Mg2SnGeO6 (C2/m) by DD-r2SCANH -> computed minimum direct band gap 5.596 eV
GaB2P3 (Imm2, no. 44) by PET-MAD-S 1.6 (machine-learned potential) -> bulk modulus K 131 GPa
AlB2PAs2 (Imm2, no. 44), +2% uniaxial strain along [010], other dimensions held by GGA-PBEsol -> strain energy 4.591 meV atom⁻¹, uniaxial stress (tension positive) 4.684 GPa
MoZrCN (P-6, no. 174) by r²SCAN -> heat of formation -0.61 eV per atom
TlCdAsSe (R3m, no. 160) by PBE0 -> computed minimum direct band gap 0.361 eV
BiLaO2Te (I4mm, no. 107) by LDA -> hole effective mass m_h* harmonically averaged over directions 0.546 m_0
Lu2Si2O7 (C2/m, no. 12) by r2SCAN+D3(BJ)-ATM (remark: without LO-TO splitting) -> maximum zone-center phonon frequency (no LO-TO splitting) 1112 cm-1
Cd3PBrI2 (Pm, no. 6) by r2SCAN+SOC -> heat of formation -0.69 eV per atom
K3PS3 (R3m, no. 160) by GGA-PBEsol -> atomic volume 26.4 Å3/atom
RuIr5 (Cmmm), +3% biaxial strain in the (001) plane, other dimensions held by GGA-PBEsol (remark: without LO-TO splitting) -> maximum zone-center phonon frequency (no LO-TO splitting) 190 cm-1
RbAlS2 (C2/c) by r²SCAN -> heat of formation -1.54 eV per atom
ZnN6 (P2_1/c, no. 14), -0.75% uniaxial strain along [010] by r2SCAN+D3(BJ) -> atomic volume 13.4 Å3/atom
Nb2Pb (I4/mmm) by HSE -> Debye temperature derived from elastic moduli 335.2 K
Ru2SrO6 (P-31m, no. 162), -4.5% biaxial strain in the (0001) plane by LDA -> strain energy 39.56 meV atom⁻¹, avg. in-plane stress (+ = tension) -9.769 GPa
GaAuMg4 (I422, no. 97) by PET-OMat-S (machine-learned potential) -> heat of formation -0.29 eV per atom
Y2OS2 (Ibam, no. 72) by GGA-PBEsol -> atomic volume 18.8 Å3/atom [expt.: Y2OS2 (P21/c): volume = 19.20 Å³/atom (293 K, diffraction)]
Al2AuAgO4 (P-6m2, no. 187), at 10 GPa by PET-MAD-S 1.6 (machine-learned potential) -> atomic volume 10.5 Å3/atom
PdAu3 (I4/mmm) by OFR2 -> computed E_g 0.00 eV
Al3CuNbTa (R3m, no. 160), -2% uniaxial strain along [1-100] by r²SCAN -> atomic volume 14.8 Å3/atom
Te4Sb3AsBr4 (Cm, no. 8) by LDA -> wavenumber of the lowest-lying optical phonon at the Brillouin zone centre (negative if imaginary) 42.20 cm-1
GaSc2N3 (P-3m1, no. 164), +1% biaxial strain in the (0001) plane, other dimensions held by PBE0-1/3 -> computed minimum direct band gap 4.612 eV
AgCu4Y (F-43m, no. 216), on the lattice of YPd4Ag by r²SCAN -> electronic DOS in a window of about ±0.2 eV centered on the Fermi energy 0.647 states/eV per atom, direction-averaged ω_p 4.125 eV, bulk resistivity × MFP, directional mean 13.12 10⁻¹⁶ Ω m²
TiS (P-6m2), +0.75% shear strain between [1-100] and [0001] by r2SCAN+D3(BJ)-ATM -> electronic DOS in a window of about ±0.2 eV centered on the Fermi energy 0.160 states/eV per atom, Fermi velocity averaged over the Fermi surface 2.423 10⁵ m/s, strain energy 0.388 meV atom⁻¹, shear stress τ 1.135 GPa
SnGa2GeSe2 (R3m, no. 160) by LC-ωPBE -> computed minimum direct band gap 3.394 eV
ZrSiC2 (P6_3mc, no. 186), -2.25% biaxial strain in the (0001) plane by HSE -> strain perpendicular to the (0001) plane 1.131 %
V3Ru (Cmcm) by r²SCAN -> calculated density 8.011 g/cm^3, mean nearest-neighbour distance 2.541 angstrom, lattice parameter a 5.969 angstrom, unit-cell parameter b 8.390 angstrom, c 4.203 angstrom, avg. NN distance at the V site (14 neighbors) 2.744 angstrom
ZnSiN2 (R3m) by SevenNet-l3i5+D3(BJ) (machine-learned potential) -> wavenumber of the lowest-lying optical phonon at the Brillouin zone centre (negative if imaginary) 166.1 cm-1
SnCa6O8 (Fm-3m, no. 225) by r²SCAN -> hole effective mass m_h* harmonically averaged over directions 1.162 m_0
Ti2IrCu5 (C222) by PET-OMat-S (machine-learned potential) -> wavenumber of the lowest-lying optical phonon at the Brillouin zone centre (negative if imaginary) 85.90 cm-1
In2Al2N3As (Cm) by HSE -> atomic volume 15.5 Å3/atom
Al4NP2As (P-4m2), on the lattice of Ga4NP2As by CAM-B3LYP -> computed minimum direct band gap 4.453 eV
Zn4SSe3 (P-43m) by r²SCAN -> lattice parameter a 5.596 angstrom, calculated density 5.028 g/cm^3, mean nearest-neighbour distance 2.391 angstrom